Within rVV10, rhombohedral MgSc$_2$Te$_4$ (R$\bar{3}$m, rhombohedral) is found to have a cell volume per atom of 29.7 Å^3/atom. Within SCAN, tetragonal CaNiCN (P4/nmm, tetragonal) is found to have a DOS near E$_F$ (about ±0.2 eV) of 0.305 states/eV per atom. CoPtCu (P4/nmm) was studied in EAM (force field), where its K$_0$ equals 174 GPa. MgHfIrTl (F-43m) was studied in PET-OMAD-S (machine-learned potential), where its shear modulus (VRH average) equals 20.48 GPa, its VRH Young's modulus equals 58.55 GPa, its c$_{11}$ equals 139.3 GPa, its c$_{12}$ equals 137.7 GPa, its c$_{44}$ equals 64.41 GPa and its ν$_H$ equals 0.429. Within LDA (VWN), tetragonal Ta$_3$Li$_2$ (I4/mmm, tetragonal) (keeping the Ta$_3$Cu$_2$ lattice) is found to have a DOS near E$_F$ (about ±0.2 eV) of 0.640 states/eV per atom. Experiment gives unstrained LaInO3 (Pnma) a volume of 13.97 Å³/atom (295 K, diffraction). Within vdW-DF3-opt1, hexagonal LaInO$_3$ (lanthanum indium oxide) (P6$_3$/mmc, hexagonal) (uniaxial [11$\bar{2}$0] strain of -3%) is found to have a cell volume per atom of 15.5 Å^3/atom. Measurements on ZnGeP2 (I-42d) find a hole mobility of 20 cm²/(V s) (chalcopyrite). chalcopyrite ZnGeP2 (I-42d) was studied in PBEsol on HSE06 bands + spin-orbit coupling, where its isotropically averaged electron mobility μ$_e$ at room temperature equals 387.2 cm²/Vs, its in-plane (basal) electron mobility at room temperature equals 334.8 cm²/Vs, its c-axis electron mobility at room temperature equals 492.2 cm²/Vs, its μ$_h$ (300 K, directional average) equals 444.4 cm²/Vs, its μ$_h$ (⊥ c, 300 K) equals 415.1 cm²/Vs and its hole drift mobility μ$_p$ (∥ c, T = 300 K) equals 502.9 cm²/Vs. cubic Nb$_3$W (Pm$\bar{3}$n, cubic) (strained +2.25% in shear between [001] and [110]) was studied in r²SCAN (remark: without LO-TO splitting), where its highest phonon wavenumber at q = 0 (without LO–TO splitting) equals 253 1/cm. Within HSE, monoclinic V$_2$Al$_3$ (C2/m, monoclinic) is found to have a cell volume per atom of 14.2 Å^3/atom. Within PBE0, monoclinic NaCN (sodium cyanide) (Cc, monoclinic) is found to have a calculated E$_{gap}$ of 7.55 eV. When unstrained SiC (R3m) is measured, the volume is 10.36 Å³/atom (diffraction). Within GGA-PBEsol, orthorhombic SiC (carborundum) (Imm2, orthorhombic) (+1.5% isotropic strain within the (010) plane) is found to have a cell volume per atom of 11.1 Å^3/atom. Within GGA-PBEsol, NiSn (P21/m) (on the lattice of CuSn) is found to have a DOS near E$_F$ (about ±0.2 eV) of 0.647 states/eV per atom and a Fermi-surface average of v$_F$ of 5.333 10⁵ m/s. cubic LaWF$_6$ (Fm$\bar{3}$m, cubic) (keeping the ScWF$_6$ lattice) was studied in r²SCAN+SOC, where its DOS near E$_F$ (about ±0.2 eV) equals 0.954 states/eV per atom. La3LuNa4O4 (I4mm) was studied in optPBE-vdW, where its heat of formation equals -2.00 eV atom⁻¹. Within r²SCAN, tetragonal La$_2$NbAsO$_8$ (I$\bar{4}$m2, tetragonal) (-1% isotropic strain within the (100) plane) (remark: without LO-TO splitting) is found to have a highest phonon wavenumber at q = 0 (without LO–TO splitting) of 893 1/cm. monoclinic ordered MgS$_{0.6}$Se$_{0.4}$ (Cm, monoclinic) (+1.2% isotropic strain within the (001) plane) was studied in DD-PBE0, where its calculated lowest direct band-gap energy E$_{dir}$ equals 4.552 eV. Within HSE, orthorhombic ordered MgTe$_{0.5}$Se$_{0.5}$ (Pmc2$_1$, orthorhombic) (remark: doubtful: it includes the strain energy of another functional's geometry) is found to have a mixing energy relative to MgTe and MgSe in the P63mc structure of 13.14 meV per atom. Within SevenNet-l3i5 (machine-learned potential), orthorhombic TaIrRhNi (Pmmm, orthorhombic) is found to have a lowest zone-centre optic mode frequency (negative when imaginary) of 84.78 1/cm. Within vdW-DF-cx, zircon-type titanium orthosilicate is found to have a cell volume per atom of 9.8 Å^3/atom. Within GW (G0W0 from HSE06), tetragonal SrAl$_2$S$_4$ (strontium thioaluminate) (I422, tetragonal) (keeping the BaAl$_2$S$_4$ lattice) is found to have a calculated lowest direct band-gap energy E$_{dir}$ of 5.490 eV. tetragonal In$_2$AlGaSe$_4$ (I$\bar{4}$2m, tetragonal) was studied in HISS (remark: without LO-TO splitting), where its highest phonon wavenumber at q = 0 (without LO–TO splitting) equals 411 1/cm. When NbB (Cmcm) is measured, a = 3.298, b = 8.724, c = 3.166 Å (diffraction, on the paper's own axes). When unstrained NbB (Cmcm) is measured, the density is 7.5 g/cm³. Within r²SCAN, CrB-type niobium monoboride (+1.6% isotropic strain within the (001) plane) is found to have an a of 3.351 Å, a unit cell dimension b of 8.884 Å, a unit-cell edge length c of 3.141 Å, a crystal density of 7.366 g/cm^3, a mean NN distance of 2.147 Å and a shortest B–neighbor distance in the first coordination shell of 1.868 Å. Within GGA-PBEsol, monoclinic MgAuF$_4$ (P2$_1$/c, monoclinic) is found to have a lowest zone-centre optic mode frequency (negative when imaginary) of -64.01 1/cm. Within HSE, Si3C (P-3m1) (+3% uniaxial strain along [11-20]) is found to have a calculated E$_{gap}$ of 0.00 eV.